Computed values

formula	space group	system	experiment	theory	remark	result
beta-BiKS2	-	(11-20) face, 8.2 Å film	BiKS2 (R-3m): optical gap 1.55 eV (at room temperature, by diffuse reflectance, on a powder)	PBE0@PBE	-	theoretical band gap 3.42 eV
AlAsGa2Sb2	Imm2, orthorhombic	(010) face, 6.4 Å film	-	hybrid DFT (HSE06)	-	electron affinity 4.53 eV
GaAlB4N6	Cm	Zn substituting for Al, 1 in 6	-	hybrid DFT (HSE06)	-	theoretical widest gap near the Fermi level 4.678 eV; theoretical gap between filled and empty levels 0.216 eV; net spin moment of the cell 1 μB; largest spin moment on one atom 0.169 μB
Se	P3121	S substituting for Se, 1 in 27	-	DFT (PBEsol)	-	lattice constant a 4.029 Å; lattice constant c 5.106 Å; mean distance from the doped site to its 2 nearest neighbours 2.281 Å; change in volume per atom -0.155 %
Cs3F4Rb	Pm-3m, cubic	-	-	DFT (r2SCAN)	-	theoretical band gap 6.00 eV
AgCuI2	P3m1	(11-20) surface, 6.5 Å film	-	DFT (PBEsol)	-	electron affinity 3.43 eV
As2BaO8Pb2	P1, triclinic	-	-	DFT (PBEsol)	-	mean distance from Ba to its 5 nearest neighbours 2.740 Å
AlGaIn2Se4	I222, orthorhombic	-	-	PET-OMat-S (machine-learned potential)	-	volume 26.4 Å³/atom
MnP-type NiSi	-	(001) face, 5.6 Å film	-	AM05	-	density of states within about 0.2 eV of the Fermi level 0.609 states/eV per atom
O4TaW	P-6m2, hexagonal	vanadium-for-tantalum substitution, 1 in 4	-	DFT (r2SCAN)	doubtful: it includes the strain energy of another functional's geometry	substitution energy -0.47 eV
PtNiSi2	Pmn21	(010) surface, 10.8 Å film	-	DFT (PBEsol)	-	work function 4.94 eV
N4NbTaZr2	Pmm2, orthorhombic	point defect Hf_Nb, 1 in 4	-	DFT (r2SCAN)	-	lattice constant a 3.077 Å; lattice constant b 5.521 Å; lattice constant c 5.349 Å; mean distance from the doped site to its 6 nearest neighbours 2.235 Å; change in volume per atom 0.521 %